LiInTe₂ (P4̄m2, tetragonal) by revPBE -> bulk modulus B 23 GPa
Mn₂Co₃Ni₃ (P4̄m2, tetragonal) by DFT (PBEsol) -> N(E) within ~0.2 eV of EF 1.391 states/eV per atom, spin polarization near the Fermi level 29.78 %, largest on-site spin moment 2.531 Bohr magnetons
Zr₂SSe₃ (P3m1, trigonal) by PBE+D3(BJ) -> lowest zone-center optical phonon frequency (negative if imaginary) 29.82 cm⁻¹
SnBiSbTe₄, free-standing 2D crystal, uniaxial strain εyy = +2%, y in-plane and ⊥ shortest lattice vector by HSE06@PBE -> calculated Eg^dir 1.067 eV
TiN, pressurized to 10 GPa by SCAN -> volume per atom 9.2 Å3/atom [measured: TiN (Fm-3m) at ambient pressure: volume 9.49 Å³/atom (diffraction)]
HfSiO₄ (Fmmm, orthorhombic) by DFT (PBEsol) -> effective mass of electrons 0.80 m₀
InGaPAs (P3m1, trigonal), (0001)-plane biaxial strain: +2.4% by DFT-LDA -> energy relative to the unstrained structure 12.12 meV/atom, average in-plane stress (tensile positive) 3.323 GPa
RbN₂ (I4/mmm, tetragonal) by PET-OMAD-S (machine-learned potential) -> G_Hill 9.41 GPa, Hill-averaged Young's modulus 23.93 GPa, c11 24.20 GPa, c12 15.88 GPa, c13 -1.01 GPa, c33 92.96 GPa
SiNb₂N₃ (P3̄m1, trigonal) by PET-OMat-S (machine-learned potential) -> c44 149.1 GPa, ν (Hill average) 0.272, polycrystalline longitudinal elastic wave velocity vl 8.242 km/s, polycrystalline shear wave velocity 4.616 km/s, ΘD (elastic) 710.4 K
Zn₂SeTe (P3m1, trigonal) by Stillinger-Weber (force field) -> bulk modulus B 78 GPa
TiSiO4 (Cmmm) by r2SCAN meta-GGA -> effective mass of electrons 0.91 m₀
Hf₂N₂S (P3̄m1, trigonal) by WC -> calculated energy gap 0.79 eV